## orthorhombic ThGe₂As₄ (Cccm)
r2SCAN meta-GGA results
enthalpy of formation: -0.4 eV atom⁻¹

## AsO2 (Pnma)
HSE06 hybrid DFT results
enthalpy of formation: -1.2 eV atom⁻¹
expt.: As2O4 (phase not stated): formation enthalpy -189.7 kcal/mol (298 K)

## tetragonal WGeSi (P4/nmm)
r2SCAN meta-GGA results
enthalpy of formation: -0.1 eV atom⁻¹

## orthorhombic CsCu₂S₂ (Imm2)
r2SCAN+rVV10 results
enthalpy of formation: -0.7 eV atom⁻¹

## rhombohedral Ti₂Ta₃ (R3̄m)
r2SCAN+rVV10 results
enthalpy of formation: 0.1 eV atom⁻¹

## orthorhombic Li₃PH₂ (Pmc2₁)
r2SCAN+rVV10 results
enthalpy of formation: -0.5 eV atom⁻¹

## monoclinic RbBe₂F₅ (C2)
r2SCAN meta-GGA results
enthalpy of formation: -3.4 eV atom⁻¹

## orthorhombic LiSH (lithium bisulfide) (Ama2)
r2SCAN meta-GGA results
enthalpy of formation: -0.9 eV atom⁻¹
expt.: LiSH (phase not stated): formation enthalpy -0.869 eV/atom (298 K)

## monoclinic Na₂TiSe₂S (C2/c)
r2SCAN+rVV10 results
enthalpy of formation: -1.4 eV atom⁻¹

## YSeI (Pmmn)
rev-vdW-DF2 results
enthalpy of formation: -1.7 eV atom⁻¹

## tetragonal La₂MgO₄ (I4/mmm)
r2SCAN meta-GGA results
enthalpy of formation: -3.4 eV atom⁻¹

## monoclinic Li₂AcSbS₄ (C2)
HSE06 hybrid DFT results
enthalpy of formation: -1.4 eV atom⁻¹

## tetragonal YAuAl₃ (I4mm)
r2SCAN meta-GGA results
enthalpy of formation: -0.7 eV atom⁻¹

## tetragonal LiYCl₄ (P4/nbm)
r2SCAN+D4 results
enthalpy of formation: -2.5 eV atom⁻¹

## orthorhombic KCuS (Pnma)
r2SCAN+rVV10 results
enthalpy of formation: -0.8 eV atom⁻¹

## tetragonal LaGa₂Al₂ (I4/mmm)
r2SCAN meta-GGA results
enthalpy of formation: -0.6 eV atom⁻¹

## orthorhombic Y₂Se₂S (Immm)
r2SCAN+rVV10 results
enthalpy of formation: -2.2 eV atom⁻¹

## BaI4 (Cmcm)
r2SCAN+rVV10 results
enthalpy of formation: -1.2 eV atom⁻¹

## monoclinic ZrSe₂S (P2₁/m)
HSE06+D3 results
enthalpy of formation: -1.3 eV atom⁻¹

## rhombohedral GaZr₂(PO₄)₃ (R3̄c)
r2SCAN meta-GGA results
enthalpy of formation: -2.8 eV atom⁻¹

## cubic SrNdBi₆ (Fm3̄m)
r2SCAN+rVV10 results
enthalpy of formation: -0.5 eV atom⁻¹

## Ca3La2Ge3O12 (Ia-3d)
r2SCAN meta-GGA results
enthalpy of formation: -2.8 eV atom⁻¹

## tetragonal Li₂MnP₂ (I4̄2d)
r2SCAN meta-GGA results
enthalpy of formation: -0.5 eV atom⁻¹

## monoclinic BiAsO₃ (Cc)
r2SCAN+rVV10 results
enthalpy of formation: -1.4 eV atom⁻¹

## rhombohedral (H₃O)MgF₃ (R3)
DFT (PBEsol) results
enthalpy of formation: -2.1 eV atom⁻¹

## Sr7Ge2Te2S7 (Pmn21)
r2SCAN meta-GGA results
enthalpy of formation: -1.9 eV atom⁻¹

## o-lithium manganese dioxide
r2SCAN+U results
enthalpy of formation: -2.2 eV atom⁻¹
expt.: formation enthalpy -839.4 kJ/mol (powder, 300 K)

## Sc2Ir6C (Fm-3m)
r2SCAN+rVV10 results
enthalpy of formation: -0.7 eV atom⁻¹

## triclinic Zn₂Ga₂Te₃Cl₄ (P1)
r2SCAN+rVV10 results
enthalpy of formation: -0.9 eV atom⁻¹

## tetragonal BaMgSn (P4/nmm)
DFT-LDA results
enthalpy of formation: -0.7 eV atom⁻¹

## SnGeO3 (R-3)
r2SCAN meta-GGA results
enthalpy of formation: -1.7 eV atom⁻¹

## tetragonal Bi₂OS₂ (P4/nmm)
optB86b-vdW results
enthalpy of formation: -0.8 eV atom⁻¹